DFT results

Calculations on Mg₄VN₄ (space group P4̄3m) (+1.2% biaxial strain parallel to (001)) with DFT (PBEsol) yield an average volume per atom of 12.3 Å3/atom.
In experiments on C (diamond, Fd-3m), the shear modulus is 532.6 GPa (single crystal, GHz-ultrasonic interferometry), the Young's modulus is 1000 GPa (type IIa), the Poisson's ratio is 0.07 (indenter) and the Vickers hardness is 98.067 GPa. Calculations on C (space group P4₃2₁2) with r2SCAN meta-GGA yield a G_VRH of 509.0 GPa, a Hill Young's modulus EH of 1082 GPa, a relative energy E_rel (reference: P63/mmc structure) of 925.3 meV/atom, a Poisson's ratio (Hill) of 0.062 and a Vickers hardness (empirical model) of 76.85 GPa.
Experiment gives Mn3Ga (P63/mmc) a saturation moment per atom of 0.015 μB (Ni3Sn type (D0_19), 0 K, from saturation magnetization). With DFT (PBE), we obtain for hexagonal Mn₃Ga (remark: not the ground state) a net spin moment of 0.99 Bohr magnetons per atom.
In experiments on ZrN (Fm-3m), the volume is 11.99 Å³/atom (diffraction). Calculations on cubic ZrN with DFT (PBEsol) yield an average volume per atom of 11.8 Å3/atom.
Calculations on Ba₂CaNb₃O₉ (space group Cmmm) (uniaxial [100] strain of +1%) with DFT (PBE) yield a D(E) averaged from about 0.4 eV below to about 0.4 eV above EF of 0.236 states/eV per atom.
Calculations on TiCrC₂ (space group R3̄m) (+1.6% biaxial strain parallel to (0001)) with PET-MAD-S 1.6 (machine-learned potential) yield an energy difference ΔE with respect to the unstrained lattice of 7.648 meV/atom and a ⟨σ∥⟩ (tension positive) of 8.126 GPa.
Calculations on Cd₆S₅Se (space group P3m1) with PET-MAD-S 1.6 (machine-learned potential) (remark: without LO-TO splitting) yield a highest-frequency Γ mode without LO–TO splitting of 299 cm-1.
Calculations on Sr₂RuSnO₆ (space group I4/m) with DFT (PBEsol) yield a unit cell dimension a of 5.581 Å, a c of 8.111 Å, a density of 6.454 g/cm³ and an average distance from each atom to its closest neighbor of 2.105 Å.